compound & symmetry & system & functional & remark & result & measured \\
\hline
TaTi$_3$C$_4$ & Pm$\bar{3}$m & - & MACE-MPA-0 (machine-learned potential) & - & bulk modulus B 300 GPa & - \\
TiP$_2$O$_6$F$_2$ & P$\bar{3}$m1 & (0001) in-plane biaxial strain of +1.5%, no out-of-plane cell relaxation & r2SCAN+D3(BJ) & without LO-TO splitting & highest-frequency Γ mode without LO–TO splitting 1145 cm^-1 & - \\
Ta$_2$C & R$\bar{3}$m & - & DFT (PBEsol) & - & V/N 13.7 A^3/atom & Ta2C (P-3m1): volume 13.77 Å³/atom (293 K, diffraction) \\
Ti$_4$C$_3$N & Pm$\bar{3}$m & - & HSE06 hybrid DFT & - & wavenumber of the lowest-lying optical phonon at the Brillouin zone centre (negative if imaginary) 305.1 cm^-1 & - \\
Ti4ZnInO2 & P-6m2 & - & optB88-vdW & - & V/N 13.8 A^3/atom & - \\
CsRbWF$_6$ & P3m1 & - & DFT (PBEsol) & - & E$_f$ -2.57 eV per atom & - \\
HgBe$_3$S$_3$Se & R3m & under uniaxial strain of +1% in the [11$\bar{2}$0] direction & r2SCAN meta-GGA & - & V/N 17.7 A^3/atom & - \\
HfS$_2$ & R$\bar{3}$m & at a pressure of 1.5 GPa & DD-r2SCANH & - & calculated band-gap energy 1.71 eV & HfS2 (P-3m1) at ambient pressure: band gap 1.96 eV (indirect) \\